DFT results

Hf2SSe2Te [Cm, #8] / PBE+D3(BJ) / formation energy -1.29 eV atom⁻¹
Ag-Cu-Sn compound AgCu2Sn [Pmn2_1, #31], (100)-oriented surface, 6.7 Å film / PET-OMAD-S (machine-learned potential) / surface energy 0.91 J/m²
WTiN2 (tungsten titanium nitride) [P-3m1, #164] / DFT-PBE / length of lattice vector a 2.855 Å / c 5.635 Å / crystallographic density Dx 10.85 g/cc / mean nearest-neighbour (NN) spacing 2.158 Å / shortest interatomic contact 2.147 Å
indium(III) fluoride [R-3c, #167], neutral O interstitial defect, 32-atom cell, In-rich / revTPSS (remark: doubtful: it includes the strain energy of another functional's geometry) / E_f 2.35 eV
AlGaPSb [R3m, #160], neutral Ga-on-Al antisite, 28-atom cell / DFT-r2SCAN / N(E) within ~0.4 eV of EF 0.032 states/eV per atom
cubic double perovskite BYNO, (110)-oriented surface, 9.0 Å film / DFT-r2SCAN / E_vac − E_VBM 5.50 eV
MgZnO2 [P3m1] / mBJ / calculated widest gap in the density of states around EF 3.288 eV / calculated E_LUMO − E_HOMO 3.288 eV; vs observed: MgZnO2 (alloy, P63mc): band gap = 4.5 eV (film)
Y-Cu-Al compound YCu4Al8 [Immm, #71], neutral Cu vacancy, 26-atom cell, from the pure elements / DFT-PBEsol / E_f 0.99 eV